Calculated properties

With r²SCAN, we obtain for MnSn$_2$Sr (#139) (remark: not the ground state) a net magnetic moment μ of 0.99 μB per atom. With LDA, we obtain for Cl$_3$Cr (#148) (with the lattice vectors of CrBr$_3$) a net magnetic moment μ of 0.75 μB per atom. Measurements on unstrained Cl3Cr (rhombohedral low-temperature phase, R-3) find a saturation moment per atom of 0.75 μB (in a saturating field, 2 K, magnetization). Calculations on CoAl (R-3m) (+1.5% uniaxial strain along [11-20], other dimensions held) with LDA yield a net magnetic moment μ of 0.27 μB per atom. Calculations on BiFe$_2$O$_6$Ti (#146) ([11$\bar{2}$0], [0001] shear strain component = +3.38%) with GGA-PBE (remark: not the ground state) yield a net magnetic moment μ of 0.90 μB per atom. With GGA-PBE, we obtain for Al$_9$MnMoZn (#187) a net magnetic moment μ of 0.11 μB per atom. Calculations on CrHfN$_3$Zr (#107) (with the lattice vectors of CrTiHfN$_3$) with SCAN yield a net magnetic moment μ of 0.32 μB per atom. Calculations on Fe$_3$O$_{12}$Sr$_4$W (#123) with MS2 yield a net magnetic moment μ of 0.20 μB per atom. With r²SCAN+rVV10, we obtain for rutile-type F$_2$Fe ([110], [001] shear strain component = +3.38%) a net magnetic moment μ of 0.00 μB per atom. Measurements on F2Fe (amorphous) find a saturation moment per atom of 1.3 μB (film, approximate; saturated at high field, below 21 K, magnetization). Calculations on AgMn$_3$Ni$_2$P$_3$ (#38) (biaxial ε$_∥$ = -1.6%, (001) plane) with LDA yield a net magnetic moment μ of 0.63 μB per atom. With optB86b-vdW, we obtain for CoMnSi (#194) a net magnetic moment μ of 0.82 μB per atom. Calculations on Co$_3$Rh (#65) with rSCAN yield a net magnetic moment μ of 1.67 μB per atom. With GGA-PBE, we obtain for F$_3$N$_3$Ni$_2$Ti$_2$ (#146) (biaxial ε$_∥$ = +2%, (0001) plane) a net magnetic moment μ of 0.40 μB per atom. Calculations on AlMn$_3$ (#139) with r²SCAN yield a net magnetic moment μ of 0.44 μB per atom. Calculations on AgCaCrF$_6$ (#163) with PBE+U yield a net magnetic moment μ of 0.33 μB per atom. With GGA-PBE, we obtain for Fe2Co3Au3 (Pmmm) (at 16 GPa) a net magnetic moment μ of 1.35 μB per atom. With GGA-PBE, we obtain for B$_3$Co$_4$ (#15) (uniaxial strain ε = +1% along [001]) a net magnetic moment μ of 0.18 μB per atom. With GGA-PBEsol, we obtain for B2 CuTi (#221) a net magnetic moment μ of 0.43 μB per atom. With LDA, we obtain for Bi2FeAlO6 (Pmm2) (-1% (001) biaxial strain) (remark: not the ground state) a net magnetic moment μ of 0.50 μB per atom. Calculations on RuFe (R-3m) with GGA-PBE (remark: not the ground state) yield a net magnetic moment μ of 0.97 μB per atom. With GGA-PBEsol, we obtain for F$_4$LiV (#109) (biaxial ε$_∥$ = +2.4%, (100) plane) a net magnetic moment μ of 0.33 μB per atom. With SCAN, we obtain for Fe$_2$MnNi (#10) a net magnetic moment μ of 2.23 μB per atom. With LDA+SOC, we obtain for cubic perovskite BaO$_3$Ru a net magnetic moment μ of 0.23 μB per atom. When it is measured, the saturation moment per atom is 0.16 μB (3C cubic perovskite). Calculations on LaGdRu6Sn4 (P6/mmm) with GGA-PBEsol yield a net magnetic moment μ of 0.45 μB per atom. Calculations on CoFe$_6$Pt (#123) (uniaxial strain ε = -3.6% along [110]) with GGA-PBE yield a net magnetic moment μ of 2.28 μB per atom.